* InGa3As4 (P-43m), -2.4% biaxial strain in the (001) plane: PBEsol cell volume per atom 23.4 Å3/atom
* ScCu2InO4 (P-3m1), -3% biaxial strain in the (0001) plane: PBE cell volume per atom 13.1 Å3/atom
* SnGe (P63mc): SevenNet-l3i5 (machine-learned potential) cell volume per atom 29.1 Å3/atom
* BaPdF4 (I4/mcm, #140), biaxially strained by -2.25% in the (110) plane: PBE cell volume per atom 17.7 Å3/atom
* perovskite RbMnF3 (Pm-3m), -1% biaxial strain in the (001) plane: PBEsol cell volume per atom 14.7 Å3/atom
* Hf2ZrC3 (Cmcm): SevenNet-l3i5 (machine-learned potential) cell volume per atom 12.8 Å3/atom
* SrCeO3 (P3m1, #156), biaxially strained by +2.4% in the (0001) plane: r2SCAN cell volume per atom 15.7 Å3/atom
* τ-AlMn: PET-OMat-S (machine-learned potential) cell volume per atom 13.3 Å3/atom
* SnO2 (P3_221, #154), P = 4 GPa: r2SCAN cell volume per atom 13.9 Å3/atom [experiment: SnO2 (P42/mnm) at ambient pressure: volume = 11.92 Å³/atom (diffraction)]
* HfZr2S5Se (P3m1): PBE+D3(BJ) cell volume per atom 22.1 Å3/atom
* ferroelectric LiNbO3 (R3c), at 6 GPa: SevenNet-0+D3(BJ) (machine-learned potential) cell volume per atom 10.2 Å3/atom [experiment: LiNbO3 (R3c) at ambient pressure: volume = 10.55 Å³/atom (diffraction)]
* LaNiPS (P4/nmm, #129): MACE-MPA-0 (machine-learned potential) (remark: doubtful: it relaxed to a cell whose proportions differ from the given one's by over 8%) cell volume per atom 19.3 Å3/atom
* Ba2LaTaO6 (C2/m, #12), biaxially strained by +2% in the (001) plane: PBEsol cell volume per atom 16.3 Å3/atom
* CuGaO2 (R3m, #160), uniaxial strain ∥ [1-100]: +1%: MACE-MPA-0 (machine-learned potential) cell volume per atom 12.6 Å3/atom [experiment: unstrained CuGaO2 (R-3m): volume = 11.32 Å³/atom (diffraction)]
* Na5H7Se4O18 (P-1, #2), biaxially strained by +1.2% in the (010) plane: PBEsol cell volume per atom 12.1 Å3/atom [experiment: unstrained Na5H7Se4O18 (P-1): volume = 11.94 Å³/atom (diffraction)]
* InGaAl2N4 (Aem2, #39): PBEsol cell volume per atom 11.8 Å3/atom
* Ga2TeSe (P-6m2), at 3 GPa: PBEsol+D3 cell volume per atom 25.1 Å3/atom
* CoRuAl2 (P4/mmm, #123), uniaxial strain ∥ [001]: +1.5%: PBEsol cell volume per atom 12.4 Å3/atom
* CsLaNi4As4 (C2/m, #12): PBEsol cell volume per atom 18.9 Å3/atom
* Ge7Si (Amm2, #38): r2SCAN cell volume per atom 22.5 Å3/atom
* ZrTi2SiO8 (P-1, #2): SevenNet-0 (machine-learned potential) cell volume per atom 10.6 Å3/atom
* La2Co3 (Cmce), +1% uniaxial strain along [100]: PBE cell volume per atom 19.2 Å3/atom [experiment: unstrained La2Co3 (Cmce): volume = 19.59 Å³/atom (diffraction)]
* MoHfCN (P4/mmm, #123): PBEsol cell volume per atom 10.9 Å3/atom
* TaTiN2 (Imm2), +2% biaxial strain in the (010) plane: PBEsol cell volume per atom 10.5 Å3/atom
* AgCuCo (I4mm), at 3 GPa: EAM (force field) cell volume per atom 13.4 Å3/atom
* TaCr3Si4 (R3, #146): PBEsol cell volume per atom 12.8 Å3/atom
* CsVRe2O8 (P-3m1, #164): PBE+U cell volume per atom 20.6 Å3/atom
* Zr2Ti3N5 (R-3m), at 3 GPa: PBEsol cell volume per atom 10.2 Å3/atom
* CuInNF (P3m1, #156): PBEsol cell volume per atom 15.2 Å3/atom
* delafossite ScCuO2 (R-3m), at 1.5 GPa: AM05 cell volume per atom 12.5 Å3/atom [experiment: ScCuO2 (R-3m) at ambient pressure: volume = 12.75 Å³/atom (diffraction)]
* ZnCd3Te4 (P-43m, #215): PBE+D3(BJ) cell volume per atom 32.9 Å3/atom
* InNbC2 (P6_3mc, #186), biaxially strained by -1.2% in the (11-20) plane: PET-OMat-S (machine-learned potential) cell volume per atom 15.5 Å3/atom